Simulation summary

Be3GeTe5 (P1) by r2SCAN+rVV10 -> volume 25.7 Å³ per atom
Li2HfSe3 (C2/m) by r2SCAN meta-GGA -> volume 20.5 Å³ per atom
SrCaZr10Bi2N5 (Cmcm) by r2SCAN meta-GGA -> volume 20.1 Å³ per atom
CoNi2PtSi8 (P4/mmm) by r2SCAN meta-GGA -> volume 13.5 Å³ per atom
RuPt (P4/nmm) by r2SCAN meta-GGA -> volume 14.4 Å³ per atom
Hf10Ta2Be4HgSi8Te4 (C2/m) by r2SCAN meta-GGA -> volume 19.7 Å³ per atom
Mn2FeCo3Si2 (Pn-3m) by r2SCAN meta-GGA -> volume 10.8 Å³ per atom
Sc2ON (I4_1/amd) by DFT (PBEsol) -> volume 10.9 Å³ per atom
Co10Pt20BP4 (P4/m) by r2SCAN meta-GGA -> volume 14.1 Å³ per atom
Ba2Y(CO3)2F3 (Pbcn) by r2SCAN meta-GGA -> volume 13.9 Å³ per atom [experimental value: volume = 13.87 Å³/atom (diffraction)]
La24Cu7MnO48 (C2/m) by r2SCAN+U -> volume 14.9 Å³ per atom
Lu4MgAl6O16 (C2/m) by r2SCAN meta-GGA -> volume 12.1 Å³ per atom
rhombohedral Ba2BiSbO6 by r2SCAN meta-GGA -> volume 15.7 Å³ per atom [experimental value: volume = 15.66 Å³/atom (diffraction)]
ThAu2InAl (P4/nmm) by r2SCAN meta-GGA -> volume 21.8 Å³ per atom
Nb3Se8Br4 (P2/m) by r2SCAN+rVV10 -> volume 26.5 Å³ per atom
Hf2AlB6 (P6/mmm) by r2SCAN meta-GGA -> volume 9.4 Å³ per atom